Within HSE06@PBE, the (110) surface of BeZnO2 (I-42d) (4.6 Å film) is found to have an electron affinity χ of 3.23 eV.

Within GGA-PBE, the (110) face of chalcopyrite MgSiN2 (9.8 Å film) is found to have an electron affinity χ of 2.74 eV.

The (110) surface of SnSeS (Imma) (8.0 Å film) was studied in GGA-PBEsol, where its electron affinity χ equals 5.14 eV.

The (110) face of zinc-blende CdTe (F-43m) (9.3 Å film) was studied in RPBE, where its electron affinity χ equals 3.76 eV. Experiment gives CdTe (F-43m) an electron affinity of 4.28 eV (p-type).

A sheet of 3R-MoSe2 (R3m) (4 layers) was studied in PBE+D3(BJ) (remark: doubtful), where its electron affinity χ equals 3.96 eV.

Within PBEsol+D3(BJ), the (11-20) face of Cd2AsCl (P3m1) (4.4 Å film) is found to have an electron affinity χ of 3.72 eV.

Within vdW-DF-C09, the (001) face of NaLuO2 (I41/amd) (7.5 Å film) is found to have an electron affinity χ of 1.16 eV.

A 2D form of SnSb2Te4 (R-3m) (1 layer) was studied in rev-vdW-DF2, where its electron affinity χ equals 4.44 eV.

The (010) surface of diaspore (HAlO2) (Pnma) (4.3 Å film) was studied in HSE06@PBE, where its electron affinity χ equals 4.13 eV.

A 2D form of Pb4S3O was studied in GGA-PBE, where its electron affinity χ equals 2.92 eV.

The (001) face of clausthalite (PbSe) (15.5 Å film) was studied in WC, where its electron affinity χ equals 3.95 eV. As measured, PbSe (Fm-3m) has an electron affinity of 4.2 eV.

A sheet of W2SSe2Te (Cm) (2 layers) was studied in HSE06@PBE (remark: doubtful), where its electron affinity χ equals 3.03 eV.

Within GGA-PBEsol, the (10-10) face of B4 MgO (14.3 Å film) is found to have an electron affinity χ of 2.58 eV. As measured, MgO (Fm-3m) has an electron affinity of 1 eV.

The (10-10) face of 2H-GaP (10.1 Å film) was studied in GGA-PBE, where its electron affinity χ equals 3.79 eV. In experiments on GaP (cubic, F-43m), the electron affinity is 3.8 eV.

Within SCAN, a 2D form of Ga6SeS5 (remark: doubtful) is found to have an electron affinity χ of 3.85 eV.

Within PBE+D3(BJ), a 2D form of Al2TeSe (R3m) (1 layer) (remark: doubtful) is found to have an electron affinity χ of 3.59 eV.

The (100) surface of InGa2As3 (Imm2) (10.2 Å film) was studied in GGA-PBE, where its electron affinity χ equals 4.10 eV.

The (0001) face of alpha-quartz SiO2 (P3221) (7.3 Å film) was studied in GGA-PBEsol, where its electron affinity χ equals 4.91 eV. Experimentally, SiO2 (amorphous) has an electron affinity of 0.9 eV (298 K).

The (001) face of ZrHfO4 (P2/c) (7.9 Å film) was studied in GGA-PBEsol, where its electron affinity χ equals 2.53 eV.

Within HSE06@PBE, the (10-10) face of Mg2SnS3 (P-3m1) (6.6 Å film) is found to have an electron affinity χ of 3.27 eV.

A 2D form of 2H-WS2 (P63/mmc) (5 layers) was studied in PW91, where its electron affinity χ equals 4.09 eV. Experimentally, WS2 (R3m) has an electron affinity of 3.62 eV (film, 1 layer, inverse photoemission with UPS).

The (11-20) face of Cd2STe (P3m1) (6.5 Å film) was studied in HSE, where its electron affinity χ equals 3.49 eV.

Within r²SCAN, the (11-20) face of HgMg3S2Se2 (P3m1) (10.4 Å film) is found to have an electron affinity χ of 3.95 eV.

Within revPBE, a thin film exposing the (0001) face of Sb (about 7 Å thick, with Bi for the outermost Sb) is found to have an electron affinity χ of 3.18 eV.